DFT results

Task: estimate the PBE result for CuPt-ordered Ga0.5Al0.5As ([0001] axis strained uniaxially by +1.2%).
Answer: cell volume per atom 24 A^3/atom

Task: estimate the PBEsol result for Au4CuAl5 (space group P-6m2).
Answer: calculated bandgap 0.0 eV

Q: What does HSE06@PBE give for a sheet of WMoO6?
A: The calculated bandgap is 2.9 eV.

Q: What does PBE give for rhombohedral LuNaS2 (space group R-3m) ([1-100] axis strained uniaxially by +4.5%)?
A: The elastic strain energy is 13.71 meV/atom and the σ (uniaxial, tension positive) is 4.344 GPa.

Task: estimate the PBE result for fcc Pt (-1% equibiaxial strain in (001)).
Answer: cell volume per atom 16 A^3/atom
In experiments on unstrained Pt (Fm-3m), the volume is 15.08 Å³/atom (diffraction).

Task: estimate the PBEsol result for trigonal TaSi4C5 (space group P3m1).
Answer: electronic DOS in a window of about ±0.2 eV centered on the Fermi energy 0.269 states/eV per atom

Task: estimate the PET-MAD-S 1.6 (machine-learned potential) result for tetragonal Cd2Rb4CS2 (space group P4/mmm).
Answer: heat of formation 0.0 eV per atom

Q: What does MACE-MPA-0 (machine-learned potential) give for HfZr5Au2Ag (space group Fmm2) (+3% biaxial strain in the (001) plane)?
A: The cell volume per atom is 21 A^3/atom.

Q: What does PET-OMat-S (machine-learned potential) give for trigonal Ge3Si2C (space group P3m1) (-1% equibiaxial strain in (11-20))?
A: The elastic strain energy is 2.141 meV/atom and the ⟨σ_∥⟩ (tension positive) is -1.881 GPa.

Task: estimate the r2SCAN result for a sheet of SnSSe (on the lattice of WSSe).
Answer: electronic DOS in a window of about ±0.2 eV centered on the Fermi energy 0.485 states/eV per atom

Task: estimate the PBE+D3 result for hexagonal MgCsBr3 (space group P6_3/mmc).
Answer: cell volume per atom 34 A^3/atom

Task: estimate the vdW-DF result for beta-AgI (space group P6_3mc) (starting from the wurtzite structure).
Answer: cell volume per atom 40 A^3/atom
In experiments on AgI (P63mc), the volume is 34.03 Å³/atom (diffraction).